DFT results

According to RPBE, FeAlF₅ [Immm, orthorhombic] has a largest spin moment on one atom of 3.563 μB.
According to LAK, the (100) facet of CaMnO₃ [Pnma, orthorhombic] (10.6 Å film) (remark: not the ground state) has a largest spin moment on one atom of 2.851 μB.
According to LDA, MnBi [P6₃/mmc, hexagonal] has a largest spin moment on one atom of 3.218 μB. In the lab, it shows an ordered moment of 3.9 μB (for Mn, at 5 K, by neutron diffraction, on a single crystal).
At the r2SCAN+D3(BJ) level, a neutral boron vacancy (V(B)) in wurtzite BAs (36-atom cell) shows a largest spin moment on one atom of 0.154 μB.